## Hg2ZnS3 in #164
r2SCAN meta-GGA results
density of states within about 0.2 eV of the Fermi level: 0.363 states/eV per atom

## CrNiCo4Al2 in #166
DFT (PBEsol) results
energy of formation: -0.22 eV/atom

## Ga2TeSe in #156
BEEF-vdW results
elastic constant C13: 3.59 GPa
elastic constant C33: 10.76 GPa
elastic constant C44: 4.33 GPa
Poisson's ratio (Hill average): 0.204

## TiNbRu2Co2 in #44, (010)-plane biaxial strain: +1.5%
HSE06 hybrid DFT results
volume: 13.7 Å³/atom

## TiRu3Al5 in Imm2, at 10 GPa
r2SCAN meta-GGA results
volume: 15.7 Å³/atom

## Ti5Co2 in C2/c, at 5 GPa
r2SCAN meta-GGA results
calculated band gap: 0.00 eV

## Rh7In in #225
DFT (PBEsol) results
bulk modulus: 260 GPa

## Cd2Ge3 in C2/m
DFT (PBEsol) results
volume: 20.3 Å³/atom

## NaBrF2 in #166, (0001)-plane biaxial strain: -1.2%
rSCAN results
calculated smallest direct gap: 1.805 eV

## Ag4NpO5 in #87
DFT (PBEsol) results
energy of formation: -1.06 eV/atom

## Ca3SiO in #74, uniaxially strained by +2% along [100]
HSE06 hybrid DFT results
lattice constant a: 6.787 Å
lattice constant b: 9.384 Å
lattice constant c: 6.654 Å
density: 2.575 g/cm³
mean distance to the nearest neighbour: 2.516 Å
shortest distance from Si to its first shell of neighbours: 3.098 Å
experiment: Ca3SiO (Imma): a = 6.668, b = 9.43, c = 6.668 Å (single crystal, 295 K, single-crystal XRD, on the paper's own axes)

## KH2PO3S in #8, (001)-plane biaxial strain: +2%
LAK results
mean electron mass: 0.45 m_e

## In4Al2Sb3As3 in #115, (001)-plane biaxial strain: -1.2%
DFT (PBEsol) results
reflectance at 589 nm: 40.45 %
refractive index at 589 nm: 4.102
refractive index at 193 nm: 0.833
extinction coefficient at 193 nm: 2.166

## MgLa2C2 in I4/mmm
r2SCAN meta-GGA results
density of states within about 0.2 eV of the Fermi level: 0.623 states/eV per atom

## Ba3P2O2Se6 in #164
r2SCAN meta-GGA results
volume: 28.1 Å³/atom

## Hf4MoWPb2 in #123, (100)-plane biaxial strain: +1%
WC results
calculated band gap: 0.00 eV

## CsPdC2N2Br in #139, under 8 GPa pressure
DFT-LDA results
volume: 19.4 Å³/atom

## CI4 in C2/c
B3LYP results
calculated band gap: 2.33 eV

## Al4NP2Sb in #1
AM05 results
remark: doubtful: it includes the strain energy of another functional's geometry
energy relative to the Pm order with 46% unlike pairs: 0.008 meV/atom

## Cr6O in #162
PBEsol+DMFT results
calculated band gap: 0.00 eV

## MnCuCo4Sn2 in #123, (001)-plane biaxial strain: +0.75%
HISS results
remark: doubtful: it relaxed to a cell whose proportions differ from the given one's by over 8%
calculated band gap: 0.00 eV

## Cu3NbTe4 in I-42m
DFT (PBEsol) results
shear modulus (Hill average): 8.76 GPa
Young's modulus (Hill average): 25.07 GPa
elastic constant C11: 71.09 GPa
elastic constant C12: 57.62 GPa
elastic constant C13: 54.77 GPa
elastic constant C33: 73.29 GPa

## HfPd2In in #123, (001)-plane biaxial strain: +1.6%
HSE06 hybrid DFT results
remark: without LO-TO splitting
top optical phonon: 167 cm-1

## Co2Pt2Ni3 in #8
HSE06 hybrid DFT results
net moment: 1.09 μB/atom